First-principles data

When SnZnMg30O32 [P4/mmm] (temperature: 300, mass of: Zn, mass: 24.3) is calculated with Boltzmann equation in r2SCAN+U, with Zn's mass set to 24.3, the relative contribution of four-phonon processes to the scattering of heat-carrying modes at 300 K, from the r²SCAN+U Boltzmann transport equation with the atomic mass of one element modified is 4.3 %, the κ-weighted median phonon MFP at 300 K with mass substitution on one element (Boltzmann transport, r2SCAN with Hubbard U) is 65.0 nm, the a-axis lattice thermal conductivity at 300 K (BTE, r2SCAN+U, atomic mass of one element modified) is 10.07 W/mK, the lattice thermal conductivity along the b axis at 300 K (BTE, r2SCAN+U) with the atomic mass of one element modified is 10.07 W/mK and the c-axis lattice thermal conductivity at 300 K from the Boltzmann transport equation in r2SCAN+U with the atomic mass of one element modified is 10.88 W/mK.
We ran r²SCAN on Hf3TlS6 [P-3m1] and found that its charge-current spin polarization P_j (majority spin positive) is 0.00 %, its minimum plasma frequency over all directions is 0.17 eV, its largest plasma energy ħω_p along any direction is 2.90 eV, its ρ_0λ is 41.3 10⁻¹⁶ Ω m², its best-axis ρλ product is 27.6 10⁻¹⁶ Ω m² and its √⟨v_F²⟩ is 4.48 10⁵ m/s.
When Ti2MgN3 [P-3m1] is calculated with r2SCAN with the coupling to phonons, the γ (r2SCAN) is 6.29 mJ/(mol K²).
When Ag2BeSnSe4 [I-4] is calculated with r2SCAN+rVV10, harmonic, the r2SCAN frequency of the lowest optical mode at Γ (negative values denote imaginary frequencies) is 23 cm-1, the maximum Γ-point phonon frequency ω_max (r²SCAN, no non-analytic term correction) is 468 cm-1, the lowest phonon frequency at cell-doubling wave vectors from r2SCAN (negative values denote imaginary modes) is 25 cm-1, the frequency of the leading phonon instability in r²SCAN (negative, 0 if no mode is unstable) is 0 cm-1, the maximum phonon frequency (r2SCAN) is 488 cm-1 and the avg. phonon freq. (DFT, r2SCAN) is 167 cm-1.
When Mg8Sc [I4/mmm] is calculated with r²SCAN, the enthalpy of formation is 0.0 eV per atom.
We ran r²SCAN on CdCu2GeTeSe3 [Cm] and found that its enthalpy of formation is -0.4 eV per atom.
When SrCa2P2O8 [R-3m] is calculated with HSE06, of the electrons alone, at long wavelengths, the double refraction is 0.014 and the refractive index (RI) is 1.706.
When CdAg2SiS4 [I-42m] is calculated with r2SCAN+rVV10, the enthalpy of formation is -0.5 eV per atom.
When In2Mg3S6 [R3] is calculated with evGW0, the computed energy gap is 3.6 eV.
We ran HSE06+D3 on Sm2O2Se [P-3m1] (remark: 4f levels left out) and found that its computed lowest direct bandgap is 3.60 eV.
We ran r2SCAN+rVV10 on BiHgLi2 [I4/mmm] and found that its G is 17 GPa and its modulus of elasticity in tension is 44 GPa.
When SnLi2N2 [P-3m1] is calculated with HSE06, the computed lowest direct bandgap is 3.58 eV, the computed E_g^SOC is 3.32 eV, the mass per unit volume is 5.41 g cm⁻³ and the energy above the lowest-energy combination of other phases is -9 meV/atom.
We ran r²SCAN on BiSrLi [Pnma] and found that its mass per unit volume is 5.79 g cm⁻³, its energy above the lowest-energy combination of other phases is -77 meV/atom and its energy of cohesion is 2.89 eV per atom.
We ran r²SCAN on Co6ScGe6 [P6/mmm] (remark: the magnetic order is undecided) and found that its net spin moment is 0.0 μB/atom.
We ran r2SCAN+rVV10 on SnPb4Te5 [R-3m] and found that its aa component of the lattice thermal conductivity tensor at 300 K (BTE with r2SCAN force constants) is 1.14 W/mK, its lattice thermal conductivity along the b axis at 300 K (BTE, r2SCAN) is 1.14 W/mK, its c-axis lattice thermal conductivity at 300 K from the Boltzmann transport equation with r2SCAN is 1.13 W/mK, its thermal-conductivity-weighted median phonon mean free path at 300 K from r2SCAN BTE calculations is 3.9 nm, its mean κ_lat at 300 K with no phonon–isotope scattering (r2SCAN phonon BTE) is 1.14 W/mK and its Γ_4ph/Γ_total of heat-carrying phonons at 300 K (r2SCAN, BTE) is 17.0 %. As measured, Pb0.8Sn0.2Te (alloy, Fm-3m) has a thermal conductivity of 0.92 W/(m K) (295 K, less the electrons' part).
We ran r²SCAN on a (001)-oriented surface of GaZn2NaSe4 [I-42m] and found that its surface energy σ is 0.5 J/m2.
When ilmenite-type VCuO3 [R-3] is calculated with r²SCAN, the average sound velocity v_m is 2.79 km s⁻¹, the maximum speed of sound in any direction is 7.46 km s⁻¹, the speed of the slowest acoustic mode in its slowest direction is 1.50 km s⁻¹, the characteristic acoustic impedance of the polycrystalline material is 34.6 MRayl and the minimum lattice thermal conductivity at 300 K (Cahill model) is 1.15 W/mK.
We ran Meep, on r2SCAN on MoTaSe4 [P-6m2] and found that its 365 nm extinction ratio as a wire-grid polarizer is 22.9 dB and its TM transmittance of the wire-grid polarizer at 365 nm is 68 %.
We ran anisotropic Eliashberg theory in r2SCAN on Al2Zn3 [R-3m] and found that its superconducting transition temperature from anisotropic Eliashberg theory in r2SCAN, including any correction for spin-orbit coupling is 0.5 K.
When ScAu2In [Fm-3m] is calculated with r2SCAN with the coupling to phonons, the γ (r2SCAN) is 6.77 mJ/(mol K²).
When a (110)-oriented surface of C11b CuHf2 is calculated with r²SCAN, the WF is 4.0 eV.
We ran r²SCAN on a (010)-oriented surface of InYO3 [I2_12_12_1] and found that its surface energy σ is 2.0 J/m2.
When AgCaGe2 [Pnma] is calculated with G0W0 from r2SCAN, the τ_e at 2 eV (G₀W₀) is 10.0 fs, the G0W0 electron inelastic scattering length at 2 eV is 4.2 nm, the G0W0 electron inelastic scattering length at 5 eV is 0.8 nm, the τ_h at 2 eV (G₀W₀) is 6.3 fs and the hole IMFP at 2 eV (G0W0) is 2.4 nm.
When Ag3Pd2Nd [Imm2] is calculated with r²SCAN (remark: 4f levels left out), the computed energy gap is 0.0 eV.
We ran r2SCAN+D4 on YSb3Te6 [R3m] and found that its enthalpy of formation is -0.5 eV per atom.
When CuCd2P2O8 [P-1] is calculated with r2SCAN+U, the enthalpy of formation is -2.0 eV per atom.
When thortveitite-type Sc2Si2O7 (gap: HSE06, wavelength: 589, thickness: 500) is calculated with r2SCAN with independent particles and HSE06's gap, at long wavelengths, the n(0) (IPA) is 1.76 and the independent-particle birefringence Δn in the long-wavelength limit is 0.059. In experiments on it, the refractive index is 1.756 (thortveitite, single crystal, at 589 nm, least principal value).
We ran r²SCAN on kyawthuite (BiSbO4) [C2/c] and found that its K_0 is 99 GPa.
We ran HSE06+D3 on (CH3NH3)2CdI4 [Cmce] and found that its computed energy gap is 2.9 eV.
We ran r²SCAN on Heusler Rh2MnGe [Fm-3m] and found that its net spin moment is 1.3 μB/atom. In the lab, it shows a saturation moment per atom of 1.16 μB (L2_1 Heusler).
We ran r²SCAN on Co8Zr3Mg [R3m] and found that its volume is 14 Å3/atom.
We ran r2SCAN's bands fitted to HSE06's (with spin-orbit coupling) on La4In4O11 [P1] and found that its E_g used (HSE06+SOC) is 2.04 eV.